{"compound": "titanium dichloride", "space_group": "Fmm2, orthorhombic", "system": "+0.5% biaxial strain parallel to (010)", "method": "HSE06+D3", "computed band gap [eV]": 1.32}
{"compound": "Cd₂InSbO₆", "space_group": "R3, rhombohedral", "system": "+2.25% [0001] uniaxial strain", "method": "PBEsol+D3(BJ)", "computed band gap [eV]": 0.65}
{"compound": "Cu₂Ga₃Sn", "space_group": "Cmmm, orthorhombic", "method": "HSE06", "computed band gap [eV]": 0.00}
{"compound": "InAlWO₆", "space_group": "P-31c, trigonal", "method": "HSE06", "computed band gap [eV]": 4.01}
{"compound": "La₆WO₁₂", "space_group": "R-3, rhombohedral", "method": "HSE06", "computed band gap [eV]": 4.68}
{"compound": "C₂₈H₂₀N₂O₂S₂", "space_group": "P2₁/c, monoclinic", "system": "at a pressure of 1 GPa", "method": "PBEsol+D3(BJ)", "computed band gap [eV]": 1.13}
{"compound": "Tl₂Ni₃Se₄", "space_group": "Fmmm, orthorhombic", "system": "sheared by +3.6% between the [010] and [100] axes", "method": "BEEF-vdW", "remark": "doubtful: the gap is so narrow that the bands may be crossed or inverted", "computed band gap [eV]": 0.13}
{"compound": "Ni₃AgCuGa₃", "space_group": "Pmm2, orthorhombic", "system": "biaxially strained by +1.5% in the (100) plane, cell otherwise fixed", "method": "PBEsol", "computed band gap [eV]": 0.00}
{"compound": "rock salt thorium mononitride", "method": "PBEsol", "computed band gap [eV]": 0.00}
{"compound": "CaAgTe2", "space_group": "P4/mmm", "method": "PBEsol", "computed band gap [eV]": 0.00}
{"compound": "Tl₂BaCd₂Se₄", "space_group": "C2/m, monoclinic", "method": "B3LYP", "computed band gap [eV]": 2.40}
{"compound": "TaCr₂Ga", "space_group": "P4/mmm, tetragonal", "method": "v2-sregTM", "computed band gap [eV]": 0.00}
{"compound": "Ga3AlAs3Sb", "space_group": "R3m", "system": "+1.2% biaxial strain in the (0001) plane", "method": "HSE06", "computed band gap [eV]": 0.63}
{"compound": "Pu₃Pb", "space_group": "P4mm, tetragonal", "method": "HSE12s", "computed band gap [eV]": 0.00}
{"compound": "C₄H₁₀Se", "space_group": "P1, triclinic", "system": "biaxially strained by +1.5% in the (010) plane, cell otherwise fixed", "method": "DD-r²SCANH", "computed band gap [eV]": 6.70}
{"compound": "MgZn2S3", "space_group": "C222", "method": "PBEsol", "computed band gap [eV]": 2.40}
{"compound": "ZnInGaSnN₄", "space_group": "Aem2, orthorhombic", "system": "100% unlike-species pairs, Cm ordering", "method": "HSE06", "computed band gap [eV]": 1.29}
{"compound": "cubic antiperovskite Ca₃GeO", "system": "at a pressure of 4 GPa", "experimental value": "Ca3GeO (Imma) at ambient pressure: band gap = 0.8 eV (powder, diffuse reflectance)", "method": "B3LYP", "computed band gap [eV]": 0.94}
{"compound": "Au₂Al₂SeS₃", "space_group": "C2, monoclinic", "system": "same cell size and shape as Ag₂Al₂SeS₃", "method": "PBEsol", "remark": "doubtful", "computed band gap [eV]": 1.62}
{"compound": "K₂FeFCl₄", "space_group": "P4/mmm, tetragonal", "method": "HSE06", "remark": "not the ground state", "computed band gap [eV]": 2.76}
{"compound": "Rh₅Cu₂", "space_group": "Immm, orthorhombic", "system": "+1.2% [001] uniaxial strain", "method": "HSE12s", "computed band gap [eV]": 0.00}
{"compound": "TaAgCu₄", "space_group": "F-43m, cubic", "system": "same cell size and shape as TaRhCu₄", "method": "HSE06", "computed band gap [eV]": 0.00}
{"compound": "Ir₂AlInO₈", "space_group": "P-1, triclinic", "method": "LDA", "computed band gap [eV]": 0.00}
{"compound": "C₂₄H₁₅F₆O₈PTe₈", "space_group": "P-1, triclinic", "method": "ωB97X", "remark": "doubtful", "computed band gap [eV]": 3.39}